{"compound": "titanium indium nitride (Ti2InN)", "space_group": "No. 160", "method": "PET-OMAD-S (machine-learned potential)", "volume [Å³ per atom]": 14}
{"compound": "Ge2Rb2Se5", "space_group": "No. 14", "method": "MACE-MPA-0 (machine-learned potential)", "volume [Å³ per atom]": 37}
{"compound": "calcium lanthanum iridium arsenide (CaLaIr4As4)", "space_group": "No. 123", "system": "+4.5% biaxial strain parallel to (001)", "method": "LAK", "volume [Å³ per atom]": 21}
{"compound": "Li5NBr2", "space_group": "Immm", "system": "+1.5% biaxial strain in the (001) plane", "method": "DFT (PBEsol)", "volume [Å³ per atom]": 17}
{"compound": "strontium iridium germanide (Sr2IrGe)", "space_group": "No. 160", "method": "HSE06 hybrid DFT", "volume [Å³ per atom]": 33}
{"compound": "BaPtHgGa2", "space_group": "I-4m2", "method": "PET-OMat-S (machine-learned potential)", "volume [Å³ per atom]": 24}
{"compound": "Y-Ag-In compound Y2Ag2In3", "space_group": "No. 12", "method": "PET-OMat-S (machine-learned potential)", "volume [Å³ per atom]": 24}
{"compound": "C16F8I2", "space_group": "No. 14", "system": "2 GPa", "measured": "C16F8I2 (P21/c) at ambient pressure: volume 15.33 Å³/atom (123 K, diffraction)", "method": "r²SCAN+D3(BJ)-ATM", "volume [Å³ per atom]": 13}
{"compound": "lanthanum platinum arsenide (LaPt5As)", "space_group": "No. 123", "method": "OFR2", "volume [Å³ per atom]": 18}
{"compound": "strontium lanthanum iron oxide (Sr2LaFe3O9)", "space_group": "No. 164", "system": "-0.5% biaxial strain parallel to (0001)", "method": "r2SCAN meta-GGA", "volume [Å³ per atom]": 11}
{"compound": "CH3Cl3Sn", "space_group": "No. 62", "system": "3 GPa", "measured": "CH3Cl3Sn (Pnma) at ambient pressure: volume 20.38 Å³/atom (293 K, diffraction)", "method": "rVV10", "volume [Å³ per atom]": 16}
{"compound": "Pd-In compound Pd7In", "space_group": "No. 139", "method": "DFT (PBEsol)", "volume [Å³ per atom]": 15}
{"compound": "Li2MgSe4Si", "space_group": "No. 121", "method": "DFT-LDA", "volume [Å³ per atom]": 23}
{"compound": "ScTiPd6", "space_group": "P4/mmm", "system": "+1% biaxial strain in the (001) plane", "method": "OFR2", "volume [Å³ per atom]": 15}
{"compound": "Cu-Co-Al compound Cu2Co2Al7", "space_group": "No. 12", "method": "BEEF-vdW", "volume [Å³ per atom]": 14}
{"compound": "platinum copper phosphide (Pt5CuP)", "space_group": "No. 123", "system": "+2.4% uniaxial deformation along [100]", "method": "DFT-LDA", "volume [Å³ per atom]": 14}